Hf2ZrS6 [C2/m], +0.5% biaxial strain in the (001) plane / PBE+D3(BJ) (remark: doubtful) / CBM effective mass 0.61 m_e
Mo3ReSe8 [Pmm2] / rev-vdW-DF2 / calculated band gap E<sub>g</sub> 0.0 eV
W4S3Se3Te2 [P3m1] / LDA / orientationally averaged effective hole mass (harmonic average) 0.763 m_e
GeBiSbTe4 [No. 119] / PBE / lattice constant a 6.168 Å / c 12.26 Å / mass density 6.509 g cm⁻³ / average nearest-neighbour interatomic distance 3.030 Å
PtCdS<sub>2</sub> [P4/mmm] / PBEsol / V/N 17 Å³ per atom
Sr<sub>4</sub>Y<sub>2</sub>Fe<sub>2</sub>O<sub>9</sub> [Fmmm] / PBE+U / V/N 17 Å³ per atom
calcium chloride (CaCl<sub>2</sub>) [Fm-3m] / PBEsol / V/N 24 Å³ per atom [measured: CaCl2 (Pnnm): volume = 28.09 Å³/atom (diffraction)]
BaPbSn2O6 [Pmm2] / HSE06@PBE / calculated lowest direct band-gap energy E<sub>dir</sub> 2.879 eV
MgCdZnSe3 [P3m1] / r2SCAN / V/N 26 Å³ per atom
Cs2NaYCl6 [I4/mmm] / HSEsol / calculated band gap E<sub>g</sub> 6.4 eV
Lu<sub>2</sub>MnGeTe<sub>5</sub> [P3m1], same cell size and shape as Sc<sub>2</sub>MnGeTe<sub>5</sub> / PBEsol / total magnetic moment per atom 0.6 μ_B/atom
Mn<sub>2</sub>Co<sub>4</sub>SiSb [R-3m] / LDA / V/N 11 Å³ per atom
Hf3Zr2Si4N [R3m] / SevenNet-l3i5 (machine-learned potential) (remark: doubtful: it relaxed to a cell whose proportions differ from the given one's by over 8%) / lowest optical phonon frequency at Γ (imaginary shown as negative) 56.22 cm⁻¹
Ir2NiCoAl8 [C222] / MACE-MPA-0 (machine-learned potential) / V/N 15 Å³ per atom
scandium tantalate (ScTaO<sub>4</sub>) [C2/c] / MACE-MPA-0 (machine-learned potential) / ΔH<sub>f</sub> -3.3 eV/atom
SrSc<sub>2</sub>B<sub>2</sub>O<sub>7</sub> [R32] / MACE-MPA-0 (machine-learned potential) / bulk modulus B<sub>0</sub> 70 GPa
FeMoPSb [Pm] / PBE / total magnetic moment per atom 0.3 μ_B/atom
CuMnSb [I-4m2], +2% biaxial strain in the (001) plane, other dimensions held / PBEsol / electronic density of states near the Fermi level (within about 0.4 eV) 0.323 states/eV per atom / largest local spin magnetic moment μ<sub>spin</sub> 4.255 μB [measured: unstrained CuMnSb (cubic half-Heusler, F-43m): ordered moment = 3.95 μB (for Mn)]
TiTaSiGe [Pmmm], +1% biaxial strain in the (001) plane / TPSS / calculated band gap E<sub>g</sub> 0.0 eV
In5AlP6 [P-4m2] / GFN1-xTB (tight binding) / C<sub>44</sub> 34.70 GPa / Poisson's ratio (Voigt–Reuss–Hill average) 0.329 / calculated Vickers hardness (empirical relation) 4.033 GPa / aggregate compressional wave velocity V<sub>P</sub> 4.960 km s⁻¹ / aggregate shear-wave velocity V<sub>S</sub> 2.505 km s⁻¹ / Debye characteristic temperature from elastic data 283.8 K
rutile titanium dioxide, +0.75% [100]/[001] shear strain / mBJ / orientationally averaged effective hole mass (harmonic average) 2.534 m_e [measured: unstrained TiO2 (anatase, I41/amd): hole mass = 0.8 m_e]
AlVAs<sub>2</sub>I<sub>2</sub> [Amm2], uniaxially strained by +3% along [100], zero transverse strain / PBE+D3(BJ) / electronic density of states near the Fermi level (within about 0.4 eV) 0.504 states/eV per atom / largest local spin magnetic moment μ<sub>spin</sub> 2.342 μB / total energy per atom referenced to zero strain 2.801 meV/atom / uniaxial stress (tension positive) 1.133 GPa
P-gold(I) bromide, biaxially strained by +1.6% in the (001) plane, cell otherwise fixed / PBE+D3(BJ) / calculated band gap E<sub>g</sub> 1.6 eV
Lu<sub>2</sub>ZnS<sub>4</sub> [Fd-3m] / PBE / mass density 5.671 g cm⁻³ / average nearest-neighbour interatomic distance 2.483 Å / lattice constant a 10.84 Å / average of the 4 shortest interatomic distances from the Zn site 2.405 Å
TiSiC2 [P63mc], -3% biaxial strain in the (0001) plane / r2SCAN / CBM effective mass 0.40 m_e
SnGa<sub>4</sub>Se<sub>7</sub> [Pc], uniaxial strain ε = +1% along [001] / PET-OMAD-S (machine-learned potential) / total energy per atom referenced to zero strain 0.367 meV/atom / uniaxial stress (tension positive) 0.450 GPa
TiMn<sub>3</sub>Ag<sub>2</sub>O<sub>8</sub> [Cmc2<sub>1</sub>] / PBE+U / ΔH<sub>f</sub> -1.8 eV/atom
ordered InP<sub>0.5</sub>Sb<sub>0.5</sub> [P4/mmm] / LDA / electronic density of states near the Fermi level (within about 0.2 eV) 0.558 states/eV per atom / average v<sub>F</sub> 7.840 10⁵ m/s
V<sub>3</sub>Mn<sub>3</sub>Sn<sub>2</sub> [Amm2], -1.6% equibiaxial strain in (001) / PBEsol / V/N 14 Å³ per atom
RuIr<sub>3</sub>O<sub>8</sub> [R-3] / SevenNet-0 (machine-learned potential) (remark: without LO-TO splitting) / top zone-centre optical mode 594 cm⁻¹
PdZnPb8 [C222], +1.6% biaxial strain in the (010) plane / PBEsol / total energy per atom referenced to zero strain 2.517 meV/atom / mean in-plane stress σ<sub>∥</sub> (positive = tensile) 0.808 GPa
Ni<sub>2</sub>Pt<sub>2</sub>GeSi<sub>3</sub> [Pm], pressurized to 2.5 GPa / PBEsol / maximum first-shell Ni–neighbour separation r<sub>max</sub> 2.905 Å / relative volume variation -1.320 %